We ran DFT-LDA on FeGeSi in Fmmm (+3% biaxial strain in the (001) plane, other dimensions held) and found that its calculated electronic band gap is 0.00 eV.
We ran DFT (PBEsol) on Hf1 Mo3 N4 in C2/m, #12 (+2.4% [100] uniaxial strain) and found that its density of electronic states g(E) within roughly 0.2 eV on either side of the Fermi level is 0.407 states/eV per atom, its strain-induced change in total energy is 11.16 meV per atom and its tension-positive uniaxial stress is 14.30 GPa.
We ran HSE06 hybrid DFT on Ge1 Hf1 O8 Zr2 in Cm, #8 and found that its calculated min. direct gap is 5.540 eV.
When GaAs in P63/mmc is calculated with r2SCAN meta-GGA, the mean atomic volume is 19.1 Å³ per atom. Experimentally, GaAs (F-43m) has a volume of 22.59 Å³/atom (diffraction).
We ran MACE-MPA-0 (machine-learned potential) on As3 In4 P1 in R3m, #160 and found that its lowest q = 0 optical phonon frequency ν_opt (minus sign if imaginary) is 35.99 cm^-1.
We ran DFT (PBE) on ScRh3B in Pm-3m and found that its bulk modulus is 198 GPa.
We ran DFT (PBEsol) on Au2 Ca3 Hg1 Sr3 Zn1 in Amm2, #38 (-2.4% biaxial strain parallel to (001)) and found that its mean atomic volume is 29.3 Å³ per atom.
We ran RPBE+D3 on InAlN2 in P3m1 (+0.5% biaxial strain in the (0001) plane) and found that its directionally averaged hole effective mass (harmonic mean) is 0.441 m_e.
When Al2 As1 Sb1 in P3m1, #156 is calculated with DFT (PBE), the ΔE_f is -0.28 eV atom⁻¹.
We ran r2SCAN meta-GGA on Nb2 O6 Pb1 in R3, #146 (+1% biaxial strain parallel to (0001)) and found that its directionally averaged hole effective mass (harmonic mean) is 2.365 m_e, its strain-induced change in total energy is 1.384 meV per atom and its average in-plane stress (σ_xx + σ_yy)/2 (tensile > 0) is 1.948 GPa.
When In3AlO6 in R3 (+1% biaxial strain in the (11-20) plane) is calculated with MACE-MPA-0 (machine-learned potential), the strain-induced change in total energy is 1.946 meV per atom and the average in-plane stress (σ_xx + σ_yy)/2 (tensile > 0) is 2.569 GPa.
We ran DFT-LDA on Hf2 N4 Ti1 Zr1 in Cm, #8 (-1.5% biaxial strain parallel to (001)) and found that its lattice constant a is 10.20 Å, its b-axis lattice constant is 3.080 Å, its cell parameter along the c axis is 5.485 Å, its ρ is 10.82 g/cm^3, its mean nearest-neighbour (NN) spacing is 2.165 Å and its shortest Hf–neighbor distance in the first coordination shell is 2.165 Å.